First-principles data

Calculations on CmTiMoO6 (#33) with r2SCAN+U yield a largest atomic magnetic moment of 6.40 μ_B, a magnetization of 0.00 T and an energy advantage of parallel spin alignment over the best alternative arrangement of -18 meV per magnetic atom.
Calculations on CrVO4 (Cc) with r2SCAN+U yield a largest atomic magnetic moment of 2.34 μ_B, a magnetization of 0.58 T and an energy advantage of parallel spin alignment over the best alternative arrangement of 7 meV per magnetic atom. Experiment gives CrVO4 (Cmcm) an ordered moment of 2.1 μB (powder, for Cr, 4.2 K, low-resolution neutron diffraction).
Calculations on Fe3Zn (#225) with r2SCAN yield a largest atomic magnetic moment of 2.89 μ_B, a magnetization of 1.90 T, a spin polarization ratio at the Fermi energy (absolute value) of 18 % and an energy advantage of parallel spin alignment over the best alternative arrangement of 124 meV per magnetic atom.
With r2SCAN+U, we obtain for Na4NiO3 (#14) a largest atomic magnetic moment of 1.63 μ_B, a magnetization of 0.00 T and an energy advantage of parallel spin alignment over the best alternative arrangement of -2 meV per magnetic atom.
Calculations on MgNiP2O7 (#1) with r2SCAN+U (remark: the magnetic order is undecided) yield a largest atomic magnetic moment of 1.74 μ_B.
Calculations on Mg4NiO5 (R-3m) with r2SCAN+U (remark: the magnetic order is undecided) yield a largest atomic magnetic moment of 1.67 μ_B, a magnetization of 0.08 T and an energy advantage of parallel spin alignment over the best alternative arrangement of -53.2 meV per magnetic atom.
With r2SCAN, we obtain for TmFe6Al6 (Immm) (remark: 4f moments left out; the magnetic order is undecided) a largest atomic magnetic moment of 2.31 μ_B, a magnetization of 0.77 T, a spin polarization ratio at the Fermi energy (absolute value) of 1 % and an energy advantage of parallel spin alignment over the best alternative arrangement of 4 meV per magnetic atom.
With r2SCAN+U, we obtain for Nb2VO6 (P42/mnm) a largest atomic magnetic moment of 2.04 μ_B, a magnetization of 0.00 T and an energy advantage of parallel spin alignment over the best alternative arrangement of -13 meV per magnetic atom.
With r2SCAN+U, we obtain for AlCrV2O8 (#12) a largest atomic magnetic moment of 2.40 μ_B, a magnetization of 0.00 T and an energy advantage of parallel spin alignment over the best alternative arrangement of -1 meV per magnetic atom.
With r2SCAN+U, we obtain for MnTiO4 (#26) a largest atomic magnetic moment of 2.66 μ_B, a magnetization of 0.54 T and an energy advantage of parallel spin alignment over the best alternative arrangement of 1 meV per magnetic atom.
Calculations on Ba3As (#12) with r2SCAN+rVV10 yield a largest atomic magnetic moment of 0.06 μ_B, a magnetization of 0.05 T and a spin polarization ratio at the Fermi energy (absolute value) of 7 %.
Calculations on PrCdZnFeO6 (#4) with r2SCAN (remark: 4f moments left out) yield a largest atomic magnetic moment of 2.40 μ_B, a magnetization of 0.00 T and an energy advantage of parallel spin alignment over the best alternative arrangement of -8.1 meV per magnetic atom.
Calculations on orthorhombic CuTa2O6 (#47) with r2SCAN+U (remark: the magnetic order is undecided) yield a largest atomic magnetic moment of 0.71 μ_B, a magnetization of 0.00 T and an energy advantage of parallel spin alignment over the best alternative arrangement of -2 meV per magnetic atom.
Calculations on Co2Be6B (#189) with r2SCAN (remark: the magnetic order is undecided) yield a largest atomic magnetic moment of 1.12 μ_B, a magnetization of 0.00 T, a spin polarization ratio at the Fermi energy (absolute value) of 0.00 % and an energy advantage of parallel spin alignment over the best alternative arrangement of 0.0 meV per magnetic atom.
Calculations on LiCa3Al6O12 (R3m) with r2SCAN (remark: the magnetic order is undecided) yield a largest atomic magnetic moment of 0.02 μ_B and a magnetization of 0.03 T.
Calculations on Ag2Ni2(TeO3)3 (#146) with r2SCAN+U yield a largest atomic magnetic moment of 1.72 μ_B, a magnetization of 0.00 T and an energy advantage of parallel spin alignment over the best alternative arrangement of -3 meV per magnetic atom.
With r2SCAN+U, we obtain for Nb3VO6 (#20) (remark: the magnetic order is undecided) a largest atomic magnetic moment of 1.68 μ_B, a magnetization of 0.20 T, a spin polarization ratio at the Fermi energy (absolute value) of 74 % and an energy advantage of parallel spin alignment over the best alternative arrangement of 2 meV per magnetic atom.
With r2SCAN, we obtain for V6O7 (#225) a largest atomic magnetic moment of 0.87 μ_B, a magnetization of 0.00 T, a spin polarization ratio at the Fermi energy (absolute value) of 6 % and an energy advantage of parallel spin alignment over the best alternative arrangement of -28.3 meV per magnetic atom.
With r2SCAN+rVV10, we obtain for La2Bi3Te (#99) (remark: the magnetic order is undecided) a largest atomic magnetic moment of 0.17 μ_B, a magnetization of 0.00 T, a spin polarization ratio at the Fermi energy (absolute value) of 0.00 % and an energy advantage of parallel spin alignment over the best alternative arrangement of -19 meV per magnetic atom.
With r2SCAN+rVV10, we obtain for CrMoSe4 (#6) a largest atomic magnetic moment of 1.94 μ_B, a magnetization of 0.00 T and an energy advantage of parallel spin alignment over the best alternative arrangement of -178 meV per magnetic atom.
With r2SCAN, we obtain for monoclinic BaIrO3 (#12) (remark: the magnetic order is undecided) a largest atomic magnetic moment of 0.29 μ_B, a magnetization of 0.00 T, a spin polarization ratio at the Fermi energy (absolute value) of 0.00 % and an energy advantage of parallel spin alignment over the best alternative arrangement of -1 meV per magnetic atom. As measured, it has a net moment of 0.006 μB/atom (a weak ferromagnet's, saturated only at 20 T, at 5 K).
Calculations on Fe2ZnAl3 (#5) with r2SCAN yield a largest atomic magnetic moment of 2.42 μ_B, a magnetization of 0.00 T, a spin polarization ratio at the Fermi energy (absolute value) of 0.00 % and an energy advantage of parallel spin alignment over the best alternative arrangement of -14 meV per magnetic atom.
Calculations on NiPtRhIrO6 (#146) with r2SCAN+U (remark: the magnetic order is undecided) yield a largest atomic magnetic moment of 1.66 μ_B, a magnetization of 0.22 T and an energy advantage of parallel spin alignment over the best alternative arrangement of 0.0 meV per magnetic atom.
With r2SCAN+U, we obtain for LiMoO2 (#141) a largest atomic magnetic moment of 1.66 μ_B, a magnetization of 0.00 T and an energy advantage of parallel spin alignment over the best alternative arrangement of -235 meV per magnetic atom.